DFT results

Within N12, SrTiIrAl (F-43m) is found to have a bulk modulus B0 of 111 GPa.
Hf3ZrBi2P2 (P3m1) was studied in DFT (r2SCAN), where its bulk modulus B0 equals 118 GPa.
tetragonal LiSr2AuO4 (#123) was studied in DFT-PBEsol, where its bulk modulus B0 equals 97 GPa.
Within rev-vdW-DF2, trigonal Sb2Se3 (#164) is found to have a bulk modulus B0 of 34 GPa. In the lab, Sb2Se3 (Pnma) shows a bulk modulus of 30 GPa (powder, pressure-volume equation of state).
Within DFT-PBEsol, monoclinic Nb8Ni3Pd (#12) is found to have a bulk modulus B0 of 199 GPa.
Within SevenNet-0 (machine-learned potential), orthorhombic Zn5MnPt6 (#71) (remark: not the ground state) is found to have a bulk modulus B0 of 173 GPa.
Within EAM (force field), FeCo3Pd3 (Cm) is found to have a bulk modulus B0 of 185 GPa.
Within PET-OMAD-S (machine-learned potential), tetragonal CaAuAs (#109) is found to have a bulk modulus B0 of 69 GPa.